DFT results

## NbMoSe4 [#187], (0001) plane strained biaxially by -3.6%
DFT (LDA) results
N(E) within ~0.2 eV of EF: 0.546 states/eV per atom

## ScB3N4 [#187]
r2SCAN+rVV10 results
remark: doubtful: it includes the strain energy of another functional's geometry
formation energy per atom: 0.11 eV atom⁻¹

## Sn2InTaO6 [#123]
DFT-PBE results
theoretical band gap Eg: 1.58 eV

## Pd2GaSb [#31]
DFT-PBE results
N(E) within ~0.2 eV of EF: 0.279 states/eV per atom

## demicheleite-(Br) (BiSBr) [Pnma], +2.4% uniaxial strain along [010]
r2SCAN+rVV10 results
harmonic average of the effective mass of holes over crystal directions: 1.076 m₀
E_strained − E_unstrained: 2.480 meV/atom
applied uniaxial stress (σ > 0 for tension): 1.181 GPa

## InAlN2 [#187], at a pressure of 8 GPa
PBE+rVV10L results
theoretical smallest valence-to-conduction band gap at the same k-point: 1.599 eV
lab value: Al0.5In0.5N (alloy, wurtzite, P63mc): optical gap = 2.56 eV (film, sputtered on sapphire, degenerate n-type 10^20-10^21 cm-3, Burstein-Moss shifted)

## Sb2S [#129]
PET-OMAD-S (machine-learned potential) results
remark: doubtful: it includes the strain energy of another functional's geometry
formation energy per atom: 0.09 eV atom⁻¹

## Fe3Se4 [#12], in the ferromagnetic phase
DFT (LDA) results
total magnetic moment per atom: 0.34 μ_B/atom
lab value: Fe3Se4 (C2/m): saturation moment per atom = 0.1671 μB (powder, experimental value quoted from Tewari 2020)

## GeSi2N4 [#6]
AM05 results
harmonic average of the effective mass of holes over crystal directions: 1.188 m₀

## PbSiGe2 [P-4m2], -1% biaxial strain in the (001) plane
rSCAN results
N(E) within ~0.2 eV of EF: 0.062 states/eV per atom

## Cu3Au-type AuAg3
AM05 results
mean Fermi velocity ⟨vF⟩: 10.77 10⁵ m/s

## Mn2SbAs [#187]
DFT-PBE results
volumetric mass density: 7.018 g/cc
avg. NN distance rNN: 2.605 Å
unit-cell edge length a: 3.847 Å
lattice constant c: 5.659 Å
average of the 6 shortest interatomic distances from the As site: 2.576 Å

## MgZnO2 [#156], [0001] axis strained uniaxially by -3%
vdW-DF-C09 results
E_strained − E_unstrained: 2.092 meV/atom
applied uniaxial stress (σ > 0 for tension): -1.545 GPa

## ScBAs2 [Cm]
DFT-PBE results
N(E) within ~0.4 eV of EF: 0.256 states/eV per atom

## TaW2 [#69], [100] axis strained uniaxially by -1%
DFT-PBEsol results
first-shell Ta bond distance (max.): 2.778 Å
average lateral strain: 0.308 %

## SrAuAs [P63/mmc]
DFT-PBE results
minimum optical phonon frequency ω_min at the Γ point (imaginary modes negative): 48.36 cm⁻¹